Calculated properties

orthorhombic Sc5As4Te (010) in Immm, Sc5As4Te-terminated, with Sc5As4Te beneath | DFT-r2SCAN | electron work function 3.79 eV
FeB-type ZrGe (001), Zr-terminated, with Ge beneath | DFT-r2SCAN | electron work function 3.77 eV
LaPdO3 in Pnma, (010) surface, ending in O over Pd | DFT-r2SCAN | electron work function 5.84 eV
rhombohedral Ti2C (10-14) in R-3m, Ti2C-terminated, with Ti2C beneath | DFT-r2SCAN | electron work function 3.85 eV
tetragonal Ni4PdAlP (101) in P4/mmm, Pd-terminated, with Ni beneath | DFT-r2SCAN | electron work function 4.27 eV
tetragonal AgTe2Se (110) in I4mm, AgTe2Se-terminated, with AgTe2Se beneath | r2SCAN+rVV10 | electron work function 4.98 eV
tetragonal Ti5NbBi2 (001) in P-4m2, Bi-terminated, with 2 Ti beneath | DFT-r2SCAN | electron work function 3.71 eV
hexagonal YPdSn (10-10) in P-62m, terminated by a half-occupied layer of YPdSn, with Sn beneath | DFT-r2SCAN | electron work function 3.97 eV
tetragonal TiV2N (100) in P4/nmm, TiV2N-terminated, with TiV2N beneath | DFT-r2SCAN | electron work function 3.71 eV
hexagonal LaIr3B2 (10-10) in P6/mmm, B-terminated, with 2 Ir beneath | DFT-r2SCAN | electron work function 5.24 eV
orthorhombic Fe5Co6Al (001) in Immm, Fe2Co2-terminated, with Fe2Co2 beneath | DFT-r2SCAN | electron work function 4.93 eV
tetragonal Sc2Rh5ZnB2 (100) in P4/mbm, B-terminated, with Rh beneath | DFT-r2SCAN | electron work function 4.85 eV
tetragonal KEuCu2Te4 (101) in P4mm, Te-terminated, with Cu beneath | r2SCAN+rVV10 | electron work function 4.63 eV
cubic Li2RhAl (100) in F-43m, LiRh-terminated, with LiAl beneath | DFT-r2SCAN | electron work function 3.47 eV
kagome FeSn (10-10), Sn-terminated, with 2 Fe beneath | DFT-r2SCAN | electron work function 4.22 eV [observed: FeSn (hexagonal kagome (alternating Fe3Sn and Sn2 layers), P6/mmm): work function = 4.1 eV (film, (0001) face, secondary electron cut-off photoemission)]
tetragonal Fe4Al3Ge (100) in P4/mmm, Al3Ge-terminated, with 4 Fe beneath | DFT-r2SCAN | electron work function 3.83 eV
orthorhombic BaPtGa2 (100) in Cmcm, BaPtGa2-terminated, with BaPtGa2 beneath | DFT-r2SCAN | electron work function 3.72 eV
cubic ZrAuIn (100) in F-43m, terminated by a half-occupied layer of Au, with ZrIn beneath | DFT-r2SCAN | electron work function 4.16 eV
tetragonal NiPt8 (110) in I4/mmm, terminated by 3 Pt, with NiPt2 beneath | DFT-r2SCAN | electron work function 5.62 eV
rock-salt HoSe (111), Ho-terminated, with Se beneath | DFT-r2SCAN | electron work function 3.82 eV
tetragonal SrPd2P2 (001) in I4/mmm, terminated by a half-occupied layer of P, with Sr beneath | DFT-r2SCAN | electron work function 3.24 eV
tetragonal SrMg4Ag2 (110) in P42/mnm, terminated by a half-occupied layer of Mg, with Mg2Ag beneath | DFT-r2SCAN | electron work function 3.60 eV
monoclinic Ca3Au2Ga4 (001) in C2/m, CaGa-terminated, with Au beneath | DFT-r2SCAN | electron work function 3.30 eV
tetragonal Ni2MnGa (001) in I4/mmm, terminated by a half-occupied layer of MnGa, with 2 Ni beneath | DFT-r2SCAN | electron work function 4.07 eV
orthorhombic MnPd7 (010) in Cmmm, terminated by 2 Pd, with 2 Pd and 2 Pd beneath | DFT-r2SCAN | electron work function 4.74 eV
cubic MgCo2S4 (110) in Fd-3m, S-terminated, with Co beneath | DFT-r2SCAN | electron work function 5.92 eV
MnSn3 in Cmce, (001) surface, ending in Sn over 2 Mn | DFT-r2SCAN | electron work function 4.16 eV
tetragonal Ho2SbO2 (103) in I4/mmm, O-terminated, with Ho2Sb beneath | DFT-r2SCAN | electron work function 3.82 eV
half-Heusler LiAuSb (331), Sb-terminated, with Au beneath | DFT-r2SCAN | electron work function 4.98 eV
hexagonal SrPdP (0001) in P63/mmc, terminated by a half-occupied layer of Sr, with PdP beneath | DFT-r2SCAN | electron work function 1.71 eV
orthorhombic Sc2NiIrAl4 (102) in Amm2, terminated by a half-occupied layer of Sc, with Al beneath | DFT-r2SCAN | electron work function 3.98 eV
orthorhombic YCr6Ge6 (100) in Amm2, terminated by 2 Ge, with Ge beneath | DFT-r2SCAN | electron work function 5.00 eV